* tetragonal ordered In0.8Ga0.2N in I-4, +2.4% biaxial strain in the (001) plane: HSE atomic volume 14.8 Å3/atom
* cubic CoYZn4 in F-43m: HSE atomic volume 15.5 Å3/atom
* rhombohedral Fe2Mn2Ni3 in R3m, at 5 GPa: MEAM (force field) atomic volume 11.3 Å3/atom
* orthorhombic CoLa2N3 in Immm: HSE atomic volume 14.6 Å3/atom
* tetragonal Bi5Co5V4 in I-4: GGA-PBEsol atomic volume 17.7 Å3/atom
* monoclinic AuCu3Sn4 in C2/m, -1.6% biaxial strain in the (100) plane: r²SCAN atomic volume 19.3 Å3/atom
* monoclinic SeTeTi in P2_1/m: rev-vdW-DF2 atomic volume 24.3 Å3/atom
* orthorhombic Ag2S4SnZn in I222: GGA-PBEsol atomic volume 21.5 Å3/atom
* NiFe8Pt3 in P2/m: PET-OMat-S (machine-learned potential) atomic volume 12.9 Å3/atom
* tetragonal AgBa2In7 in P-4m2: GGA-PBEsol atomic volume 28.2 Å3/atom
* rhombohedral Cd2Se3Te2Zn3 in R3m: SevenNet-0 (machine-learned potential) atomic volume 28.4 Å3/atom
* UCuAs2 in P4/nmm, +1% biaxial strain in the (001) plane: GGA-PBEsol atomic volume 17.9 Å3/atom
* tetragonal FeLaO3 in P4/mbm: MACE-MPA-0 (machine-learned potential) atomic volume 12.5 Å3/atom; vs measured: FeLaO3 (Pnma): volume 12.10 Å³/atom (50 K, diffraction)
* monoclinic S in C2/c: r2SCAN+D3(BJ) atomic volume 25.3 Å3/atom; vs measured: S (Fddd): volume 25.32 Å³/atom (diffraction)
* tetragonal CuGdSi in P4/nmm: GGA-PBEsol atomic volume 18.1 Å3/atom
* tetragonal Ba2O6ScTa in P4/mmm, -1% uniaxial strain along [001]: PET-OMat-S (machine-learned potential) atomic volume 14.3 Å3/atom